1. KO₆ScTi₂ in I4̄2m: DFT (PBE) volume per atom 11.3 Å^3/atom
2. ZrTe₂ (zirconium(IV) telluride) in P3̄m1: PBE+D3(BJ) lattice parameter a 3.875 Å, c-axis lattice parameter 6.540 Å, theoretical density 6.763 g/cc, mean nearest-neighbour (NN) spacing 2.887 Å [measured: a = 3.945, c = 6.624 Å, density = 6.38 g/cm³]
3. MgS₆Zn₅ in P3m1: MACE-MPA-0+D3(BJ) (machine-learned potential) volume per atom 20.0 Å^3/atom
4. CdFeO₄Sr₂ in I4/mmm: LAK net magnetic moment μ 0.48 μB per atom
5. Nb₂Pd₃Se₈ in Pbam, -2.4% biaxial strain in the (010) plane: MACE-MPA-0+D3(BJ) (machine-learned potential) E_strained − E_unstrained 6.854 meV/atom, mean in-plane normal stress in the tension-positive convention -2.076 GPa
6. PbSi₃ in C2/m: DFT (PBE) (remark: doubtful) DOS near EF (about ±0.2 eV) 0.049 states/eV per atom
7. CSi₇ in Amm2: r2SCAN meta-GGA theoretical density 2.485 g/cc, mean nearest-neighbour (NN) spacing 2.143 Å, lattice parameter a 3.646 Å, b 7.356 Å, c-axis lattice parameter 10.39 Å, mean bond length between the C site and its 4 nearest neighbours 2.064 Å
8. AgLa₂Sb₄Zn in P4̄m2: PET-OMAD-S (machine-learned potential) formation energy per atom -0.71 eV/atom
9. rhombohedral LaGaO3 in R-3c, on the lattice of LaTiO3: RPBE computed bandgap energy 3.58 eV [measured: unstrained LaGaO3 (Pnma): band gap = 4.4 eV]
10. CoTi2 in Fm-3m: WC DOS near EF (about ±0.2 eV) 0.954 states/eV per atom
11. B₆La₃Ru₈ in Fmmm, +3.6% shear strain between [100] and [001]: r2SCAN meta-GGA DOS near EF (about ±0.4 eV) 0.635 states/eV per atom, E_strained − E_unstrained 3.867 meV/atom, τ 2.737 GPa
12. CsNaF2 in P4/mmm: PBE+D3 (remark: without LO-TO splitting) highest optical phonon frequency at Γ 257 cm^-1
13. rutile hafnium dioxide in P4₂/mnm: DFT-LDA lattice parameter a 4.777 Å, c-axis lattice parameter 3.180 Å, theoretical density 9.634 g/cc, mean nearest-neighbour (NN) spacing 2.060 Å [measured: HfO2 (phase not stated): density = 10.2 g/cm³]
14. β-tin(IV) nitride in P6₃/m: PET-MAD-S 1.6 (machine-learned potential) softest optical mode frequency at q = 0 (negative if unstable) 37.73 cm^-1
15. CdI2-type tin(IV) selenide, +0.5% uniaxial strain along [11-20]: PBE+D3(BJ) lattice parameter a 3.843 Å, c-axis lattice parameter 5.995 Å, theoretical density 5.972 g/cc, mean nearest-neighbour (NN) spacing 2.729 Å, shortest Se–X distance (X in the first shell) 2.729 Å, longest center-to-vertex distance in the Se coordination polyhedron 2.736 Å [measured: unstrained SnSe2 (CdI2 type (C6), P-3m1): a = 3.811 Å; unstrained SnSe2 (trigonal, P-3m1): density = 6.01 g/cm³]
16. GeSe (germanium monoselenide), sheet, +3% uniaxial strain along a shortest lattice vector, other dimensions held: revTPSS effective mass of electrons 0.22 m_0
17. FePdPt₂ in P4/mmm, on the lattice of FePt2Ni: PET-OMat-S (machine-learned potential) softest optical mode frequency at q = 0 (negative if unstable) 139.8 cm^-1
18. Al₂BiLaO₆ in Imm2: MACE-MPA-0 (machine-learned potential) formation energy per atom -2.83 eV/atom
19. rutile tungsten(IV) oxide in P4₂/mnm: LAK formation energy per atom -2.07 eV/atom [measured: WO2 (monoclinic, P21/c): formation enthalpy = -589.5 kJ/mol (298 K)]
20. LaLuO3 in P3m1: MACE-MPA-0+D3(BJ) (machine-learned potential) (remark: without LO-TO splitting) highest optical phonon frequency at Γ 548 cm^-1
21. BGaP₂ in P6̄m2: DFT-LDA formation energy per atom 0.58 eV/atom
22. MgO₅Sn₂ in Cmcm: DFT (PBEsol) volume per atom 13.1 Å^3/atom
23. PbO (lead monoxide) in Pmn2₁: rev-vdW-DF2 softest optical mode frequency at q = 0 (negative if unstable) 51.32 cm^-1
24. C₂Cd₃Te₂Zn₃ in Cmm2: DFT (PBE) formation energy per atom 0.43 eV/atom